Q: What does HSE06@PBE give for a two-dimensional crystal of Hf2Sn2TeS3Se4?
A: The calculated band gap is 0.50 eV.

Q: What does r²SCAN give for Ti3NbSi2Pb2 (space group Pmmm) (at 16 GPa)?
A: The calculated band gap is 0.00 eV.

Q: What does GGA-PBE give for TaNbN2 (space group P-6) (-2.4% biaxial strain in the (0001) plane)?
A: The calculated band gap is 0.00 eV.

Q: What does PBE0 give for InAlPAs (space group Pmm2, No. 25) (same cell size and shape as InAlPSb)?
A: The calculated band gap is 1.45 eV.

Q: What does GW (G₀W₀@PBEsol) give for GaVO4 (space group Cmmm, No. 65)?
A: The calculated band gap is 1.60 eV.

Q: What does HSE give for Pb2In2Se5 (space group P-3m1, No. 164)?
A: The calculated band gap is 0.57 eV.

Q: What does GGA-PBEsol give for HfTaAlC (space group P-3m1) (-1.2% uniaxial strain along [0001])?
A: The calculated band gap is 0.00 eV.

Task: estimate the mBJ result for HgZn3S4 (space group P3m1) (-0.75% biaxial strain in the (0001) plane).
Answer: calculated band gap 1.96 eV

Task: estimate the HSE06@PBE result for ZrGeO4 (space group Pmn21, No. 31) (+3% equibiaxial strain in (100)).
Answer: calculated band gap 3.48 eV

Task: estimate the HSE06@PBE result for a two-dimensional crystal of HfSn3S8.
Answer: calculated band gap 1.71 eV

Task: estimate the GGA-PBEsol result for Zn3GeO4 (space group Cm, No. 8) (pressurized to 8 GPa).
Answer: calculated band gap 0.00 eV

Q: What does GGA-PBE give for RbMoRuAs2 (space group I-4m2, No. 119) (uniaxial strain ε = +1.6% along [110])?
A: The calculated band gap is 0.00 eV.

Q: What does HSEsol give for CdIn2GeO6 (space group P-6m2, No. 187)?
A: The calculated band gap is 0.00 eV.

Q: What does GGA-PBE give for ordered Zr0.5Ti0.5Si2 (space group Amm2, No. 38) (+1% (001) biaxial strain, out-of-plane dimension fixed)?
A: The calculated band gap is 0.00 eV.

Q: What does HSE06@PBE give for ordered Ge1.5Si1.5N4 (space group R3, No. 146)?
A: The calculated band gap is 4.44 eV.

Task: estimate the PBE+D3(BJ) result for Mg7ZnO8 (space group P2/m) (at 3 GPa).
Answer: calculated band gap 3.91 eV

Q: What does HSE06@PBE give for Ga2AlInO6 (space group R3, No. 146) (-2% equibiaxial strain in (0001))?
A: The calculated band gap is 4.29 eV.

Q: What does TPSS give for orthorhombic tridymite (SiO2) (space group C2221, No. 20) (uniaxial strain ε = +1.5% along [100])?
A: The calculated band gap is 5.78 eV.
In the lab, unstrained SiO2 (phase not stated) shows a band gap of 9.0 eV (300 K).

Q: What does HSE06@PBE give for Mg3SeTe2 (space group P3m1) (+1% biaxial strain in the (0001) plane, other dimensions held)?
A: The calculated band gap is 2.64 eV.

Q: What does PBE0 give for InAlO3 (space group P63/mmc)?
A: The calculated band gap is 4.75 eV.

Q: What does GGA-PBE give for Ba2CrNiO6 (space group P4/mmm, No. 123)?
A: The calculated band gap is 0.00 eV.

Q: What does HSE06@PBE give for orthorhombic CsPbCl3 (space group Pnma) (on the lattice of CsPbBr3)?
A: The calculated band gap is 4.14 eV.

Q: What does WC give for Lu2GaAlS5O (space group Cm, No. 8)?
A: The calculated band gap is 0.91 eV.

Task: estimate the PBEsol+D3(BJ) result for ordered In0.5Ga1.5O3 (space group Cm, No. 8).
Answer: calculated band gap 1.69 eV
Experiment gives In0.5Ga1.5O3 (alloy) a band gap of 4.55 eV (PLD film).

Q: What does revPBE give for hcp Ti?
A: The calculated band gap is 0.00 eV.
As measured, Ti (P63/mmc) has a band gap of 0 eV (a metal, no gap).

Task: estimate the HSE06@PBE result for ordered Mg0.5Zn0.5O (space group R3m, No. 160).
Answer: calculated band gap 3.46 eV
Measurements on Mg0.5Zn0.5O (alloy, P63mc) find a band gap of 4.5 eV (film).

Q: What does GGA-PBEsol give for ordered Zr0.25Ti0.75O2 (space group P2, No. 3)?
A: The calculated band gap is 2.79 eV.

Q: What does r²SCAN give for SrCaTi2O6 (space group Cmmm, No. 65)?
A: The calculated band gap is 2.30 eV.

Q: What does r²SCAN+rVV10 give for In3AlP4 (space group R3m) (+2% biaxial strain in the (0001) plane)?
A: The calculated band gap is 1.39 eV.
Measurements on In3AlP4 (alloy, P63mc) find a band gap of 2.05 eV (nanostructure, 300 K, cathodoluminescence).

Task: estimate the AM05 result for Ti8Si7Ge (space group P2/m) (-2.4% uniaxial strain along [100]).
Answer: calculated band gap 0.00 eV

Task: estimate the GGA-PBEsol result for In2Al2GaAs5 (space group C2, No. 5).
Answer: calculated band gap 0.65 eV

Q: What does r²SCAN give for Ca2TiSnO6 (space group P4/mmm, No. 123)?
A: The calculated band gap is 2.31 eV.